Calculated properties

Au3Mg [Pmmn, #59]; r²SCAN; crystal density 14.75 g/cm3; mean nearest-neighbour distance 2.871 angstrom; a-axis lattice constant 4.773 angstrom; length of lattice vector b 5.747 angstrom; unit-cell parameter c 5.050 angstrom; average bond length from Au to its 12 closest atoms 2.905 angstrom
Ag2Ba2BiSb [P-6m2, #187], 1/1 superlattice; r²SCAN; compression modulus 41 GPa
CsRbCd2SbBi [Pma2], 2 + 2 superlattice; PET-OMat-S (machine-learned potential); compression modulus 16 GPa
Y6Ru4ZnCd [P4/mmm], 1 + 1 superlattice; PET-OMAD-S (machine-learned potential); elastic constant C44 35.51 GPa; Poisson's ratio (Hill) 0.309; speed of sound (longitudinal, polycrystalline) 4.280 km s⁻¹; transverse wave speed cT in a polycrystalline solid 2.252 km s⁻¹; θD^el 274.1 K
Ir4Sb4ScTa2Y [Pm, #6], 1/1 superlattice; r²SCAN; crystal density 11.58 g/cm3; mean nearest-neighbour distance 2.638 angstrom; a-axis lattice constant 6.303 angstrom; length of lattice vector b 4.460 angstrom; unit-cell parameter c 8.936 angstrom; ∠(a, c) of the conventional cell 90.25 °
PuSn2 [P6/mmm, #191]; PET-OMat-S (machine-learned potential); elastic constant C11 60.37 GPa; elastic constant C12 63.21 GPa; elastic constant C13 35.62 GPa; elastic constant C33 47.63 GPa; elastic constant C44 18.74 GPa; frequency of the highest optical mode at Γ in the computed cell 113.8 cm^-1
CdSe [P63/mmc]; GGA-PBEsol; mean atomic volume 23 Å³ per atom [measured: CdSe (P63mc): volume 28.05 Å³/atom (diffraction)]
RuTa3 [Cmcm, #63]; WC; mean density of states in a window of roughly ±0.4 eV centred on EF 0.583 states/eV per atom
AgAuHfHgLi2 [Pm, #6], 1/1 superlattice; TM; theoretical electronic band gap 0.0 eV
TaNbFe4Pt2 [P4/mmm], 1 + 1 superlattice; r²SCAN; net spin moment 0.7 μB/atom
MgLaGa4 [F-43m]; TM; mean density of states in a window of roughly ±0.4 eV centred on EF 0.696 states/eV per atom
PtNiGe [P4/nmm]; r²SCAN; formation enthalpy -0.4 eV per atom
Ag2AsBaSb [I4mm, #107], 1/1 superlattice; TM; mean density of states in a window of roughly ±0.4 eV centred on EF 0.380 states/eV per atom
Ag3Pt2Ti3 [R-3m, #166], 1/1 superlattice; HSE; mean density of states in a window of roughly ±0.4 eV centred on EF 0.678 states/eV per atom
1T-hafnium diselenide; HSE06+D3(BJ); theoretical electronic band gap 1.1 eV [measured: band gap 1.1 eV]
PbSeSnTe [Pc, #7], 2/2 superlattice; HSE; mean atomic volume 32 Å³ per atom
AlCoGe [P4/nmm, #129]; r²SCAN; net spin moment 0.2 μB/atom
BiMnNi6 [R-3m, #166], 2/2 superlattice; PET-OMat-S (machine-learned potential); formation enthalpy 0.0 eV per atom
HfSeTeZr [Pm, #6], 1/1 superlattice; HSE; mean atomic volume 22 Å³ per atom
Br6CdCs2Mn [P-6m2, #187], 2/2 superlattice; r²SCAN+rVV10 (remark: not the ground state); net spin moment 0.5 μB/atom
Mn2Co4SiGe [P4/mmm], 1 + 1 superlattice; HSE; mean density of states in a window of roughly ±0.4 eV centred on EF 0.299 states/eV per atom; spin polarization ratio near the Fermi energy 14.55 %; highest spin moment of any atom 3.558 Bohr magnetons
AlB2-type chromium diboride [P6/mmm, #191]; LDA; mean density of states in a window of roughly ±0.4 eV centred on EF 0.866 states/eV per atom; highest spin moment of any atom 0.000 Bohr magnetons; spin polarization ratio near the Fermi energy 36.53 % [measured: ordered moment 0.5 μB (for Cr, in a cycloidal order, by neutron scattering, on a very thin sample)]
PtPdNiAl [Pmmm]; HISS; mean atomic volume 14 Å³ per atom
LaOs4Y [Pmma, #51], 2/2 superlattice; HSE; formation enthalpy -0.1 eV per atom